First-principles data

According to HSE06 hybrid DFT, monoclinic Er2GeO5 [C2/c, no. 15] has a static dielectric constant κ of 9.2.
At the r2SCAN meta-GGA level, grossite calcium dialuminate shows a static dielectric constant κ of 8.7. When it is measured, the static permittivity is 8.45 (powder, microwave dielectric measurement).
According to r2SCAN+rVV10, Rb3As2Cl9 [Pnma] has a static dielectric constant κ of 16.2.
According to r2SCAN meta-GGA, orthorhombic La2Sr2O5 [Cmce, no. 64] has a static dielectric constant κ of 30.1.
At the r2SCAN, with HSE06's ε∞ level, orthorhombic GdLiO2 [Pnma, no. 62] shows a static dielectric constant κ of 15.9.
At the HSE06 hybrid DFT level, BiScO3 [C2/c] shows a static dielectric constant κ of 30.1.
According to r2SCAN meta-GGA, Mg4Nb2O9 [P-3c1] has a static dielectric constant κ of 13.2. In experiments on it, the static permittivity is 11 (ceramic, at microwave frequency).
At the r2SCAN+U, with HSE06's ε∞ level, rhombohedral SrNi2As2O8 [R-3, no. 148] shows a static dielectric constant κ of 14.9.
According to r2SCAN+rVV10, α-tin selenide [Pnma, no. 62] has a static dielectric constant κ of 30.5. In experiments on it, the static permittivity is 45 (orthorhombic, distorted NaCl).
At the r2SCAN meta-GGA level, ilmenite-type magnesium metastannate shows a static dielectric constant κ of 9.9. When MgSnO3 (phase not stated) is measured, the static permittivity is 33 (ceramic, 293 K, at 1 MHz).
At the r2SCAN+U level, monoclinic CaWO4 (calcium tungstate) [P2/c, no. 13] shows a static dielectric constant κ of 13.3. As measured, CaWO4 (I41/a) has a static permittivity of 10 (ceramic, microwave frequency).
At the r2SCAN meta-GGA level, quartz-type BAsO4 [P3121] shows a static dielectric constant κ of 6.6.
At the HSEsol level, olivine cadmium orthogermanate shows a static dielectric constant κ of 9.0.
At the HSE06 hybrid DFT level, LuTiO3Br [C2/m] shows a static dielectric constant κ of 18.6.
According to r2SCAN meta-GGA, Zn2AuAlS4 [I-42m] has a static dielectric constant κ of 10.1.
At the r2SCAN+U, with HSE06's ε∞ level, monoclinic FeCu16Sr7O24 [Cm, no. 8] shows a static dielectric constant κ of 9.9.
According to r2SCAN meta-GGA, monoclinic Ga4La2Ba6O15 [Cc, no. 9] has a static dielectric constant κ of 27.5.